DFT results

formula & symmetry & case & expt. & method & remark & result \\
\hline
AlGa$_{3}$InAs$_{5}$ & Cm & - & - & PET-OMAD-S (machine-learned potential) & - & lowest zone-center optical phonon frequency (negative if imaginary) 47.44 1/cm \\
CdSnSb2 & P3m1 & (11-20) surface, 6.9 Å film & - & PBEsol & - & average nearest-neighbor distance 2.788 Å; film thickness measured between the outermost atomic centers 5.238 Å; separation of the closest pair of atoms 2.744 Å \\
GeSnSTe & R3m & - & - & WC & - & calculated largest eigenvalue gap in the neighborhood of the Fermi level 0.465 eV; calculated HOMO-LUMO energy gap ΔE$_{HL}$ 0.465 eV \\
FeHfSe & F$\bar{4}$3m & (110) surface, 4.1 Å thick film & - & PBEsol & doubtful & electron affinity 3.63 eV \\
Mg4CdO5 & I4/m & Cu substituting for Cd, 1 in 4 & - & PET-OMat-S (machine-learned potential) & - & energy of substitution 0.82 eV \\
lithium thiogallate (LiGaS$_{2}$) & P3m1 & (11$\bar{2}$0) surface, 7.6 Å thick film & bulk LiGaS2 (orthorhombic Pna21): band gap = 4.15 eV (single crystal, optical absorption) & PBE0@PBE & - & calculated lowest direct band-gap energy E$_{dir}$ 3.856 eV \\
InGaAsBi & R3m & Zn-for-In substitution, 1 out of 7 & - & PBEsol & - & energy of substitution 0.18 eV \\
Ni$_{2}$SbTe$_{2}$ & P6$_{3}$/mmc & two-dimensional (2D) nanosheet, 2-layer-thick film & - & LDA & - & cleaving energy 0.44 J/m2 \\
GaAl4As5 & Imm2 & (100) surface, 8.1 Å film & - & PBEsol & doubtful: it includes the strain energy of another functional's geometry & surface energy σ 0.78 J/m2 \\
RbCs$_{3}$F$_{4}$ & Pm$\bar{3}$m & - & - & r2SCAN & - & E$_{form}$ -2.85 eV per atom \\
AlGaN$_{2}$ & - & thin (11$\bar{2}$0)-oriented layer, about 8 Å thick, with indium in place of the outermost gallium & - & PBE & - & VBM depth below vacuum 5.17 eV \\
Pb5S4Se & I4/mmm & (110) surface, 11.8 Å film & - & r2SCAN & - & VBM depth below vacuum 4.39 eV \\
PtPd3Si3Ge & Cc & - & - & PET-OMat-S (machine-learned potential) & - & E$_{form}$ -0.52 eV per atom \\
hcp thallium & - & (0001) surface, 11.1 Å thick film & Tl (phase not stated): mean surface energy = 0.56 J/m² (553 K) & PBEsol & doubtful: it includes the strain energy of another functional's geometry & surface energy σ 0.36 J/m2 \\
lead sulfide (PbS) & P6$_{3}$mc & (10$\bar{1}$0) surface, 14.2 Å thick film & PbS (Fm-3m): ionisation energy = 5 eV (photoemission threshold) & r2SCAN & - & VBM depth below vacuum 4.99 eV \\
Ba2YNbO6 & Fm-3m & (110) surface, 8.9 Å film & - & PW91 & - & VBM depth below vacuum 5.05 eV \\
Zn$_{5}$SeTe$_{4}$ & R3m & (11$\bar{2}$0) surface, 8.5 Å thick film & - & r2SCAN & - & electron affinity 3.32 eV \\
rhombohedral lanthanum chromite & - & Ti-for-Cr substitution, 1 out of 8 & - & LDA & doubtful: it includes the strain energy of another functional's geometry & energy of substitution -2.18 eV \\
rock-salt indium arsenide & Fm$\bar{3}$m & (001) surface, 11.3 Å thick film & InAs (F-43m): surface energy = 0.43 J/m² (single crystal, (110) face, indentation) & PBEsol & - & surface energy σ 0.40 J/m2 \\
SnGeSi4O12 & C2 & - & - & PBEsol & - & average volume per atom 13.6 Å^3/atom \\
PbSiGe2 & P-4m2 & neutral F interstitial, 32-atom cell & - & PBEsol & - & maximum change in position of a host atom 1.624 Å \\
V$_{2}$S$_{2}$SeTe & P3m1 & neutral vanadium vacancy (next to 6 S), 36-atom supercell & - & PBE+D3(BJ) & - & mean radial displacement of the defect's first coordination shell (positive outward) -0.015 Å; maximum change in position of a host atom 0.446 Å \\
Pd$_{12}$Co$_{2}$NiMn & I4/mmm & - & - & LDA (VWN) & - & electronic density of states near the Fermi level (within about 0.4 eV) 1.319 states/eV per atom; degree of spin polarisation around E$_{F}$ -38.79 %; highest spin magnetic moment among all atomic sites 3.744 μB \\
Si2CGe & P3m1 & (11-20) surface, 7.0 Å film & - & optB88-vdW & - & calculated bandgap energy 0.34 eV \\